Calculated properties

PET-OMAD-S (machine-learned potential) predicts that BiInAu4 (space group R3, rhombohedral) has an atomic volume of 20.1 Å^3/atom.
DFT-PBEsol predicts that CsSb2Se4 (space group P-1) (+1% biaxial strain in the (001) plane) has an atomic volume of 30.2 Å^3/atom.
EAM (force field) gives AlCu (space group P-6m2) (-1% uniaxial strain along [1-100]) an atomic volume of 12.8 Å^3/atom. In the lab, unstrained AlCu (C2/m) shows a volume of 14.03 Å³/atom (diffraction).
SevenNet-0 (machine-learned potential) predicts that Zr2SrBaSe6 (space group P-6m2, hexagonal) has an atomic volume of 28.6 Å^3/atom.
DFT-PBEsol gives ordered Mg0.75Zn0.25O (space group Imm2, orthorhombic) an atomic volume of 11.3 Å^3/atom.
PET-OMAD-S (machine-learned potential) gives GeSc2Se2Te2 (space group I-4m2, tetragonal) an atomic volume of 25.6 Å^3/atom.
DFT-PBEsol predicts that Ta2N (space group I4_1/amd, tetragonal) has an atomic volume of 13.0 Å^3/atom.
DFT-PBEsol predicts that ordered PbTe0.5S0.5 (space group Fmmm, orthorhombic) (at 4 GPa) has an atomic volume of 25.4 Å^3/atom.
vdW-DF-C09 gives B2 AgMg (space group Pm-3m, cubic) an atomic volume of 17.8 Å^3/atom. Measurements on it find a volume of 17.64 Å³/atom (diffraction).
DFT-PBEsol gives WNb2HfN4 (space group Pmm2, orthorhombic) (+1% biaxial strain parallel to (001)) an atomic volume of 10.6 Å^3/atom.
DFT-PBE predicts that Li4CuCoO4 (space group P2/m) (+1% biaxial strain in the (001) plane) has an atomic volume of 9.7 Å^3/atom.
DFT-PBE gives Al2YSc4N7 (space group R3m, rhombohedral) an atomic volume of 11.1 Å^3/atom.
DFT (LDA) predicts that Sn7GeO8 (space group Cm) (remark: doubtful: it relaxed to a cell whose proportions differ from the given one's by over 8%) has an atomic volume of 16.1 Å^3/atom.
DFT-PBE predicts that GaAlIn2O6 (space group Cm, monoclinic) has an atomic volume of 12.2 Å^3/atom.
PBE+D3(BJ) gives AlB2P3 (space group P-6m2, hexagonal) an atomic volume of 15.4 Å^3/atom.
PET-OMat-S (machine-learned potential) gives Ni3PdRu4Si4 (space group Pm, monoclinic) (uniaxial strain ∥ [010]: +0.5%) an atomic volume of 12.6 Å^3/atom.
r²SCAN+D3(BJ) predicts that Re2Mo2SSe7 (space group P3m1, trigonal) (at 4 GPa) has an atomic volume of 18.6 Å^3/atom.
PET-OMAD-S (machine-learned potential) gives Ga2AlNAs2 (space group I-4m2) an atomic volume of 18.4 Å^3/atom.
DFT-PBE predicts that Ga8Ni4Sc (space group I4/mmm, tetragonal) has an atomic volume of 14.3 Å^3/atom.
rev-vdW-DF2 gives Sn6S5Se (space group Amm2) an atomic volume of 24.6 Å^3/atom.
DFT (r2SCAN) predicts that WTiC (space group P3m1, trigonal) (at 10 GPa) has an atomic volume of 12.1 Å^3/atom.
MACE-MPA-0+D3(BJ) (machine-learned potential) gives Zr6Ba2BCl17 (space group I4/m, tetragonal) an atomic volume of 25.3 Å^3/atom. Experimentally, it has a volume of 25.01 Å³/atom (diffraction).
DFT-PBEsol predicts that GaAlB2N4 (space group P3m1) (+1.5% biaxial strain in the (0001) plane) has an atomic volume of 8.6 Å^3/atom.
PBE+U predicts that SrFePO5 (space group C2) has an atomic volume of 14.1 Å^3/atom.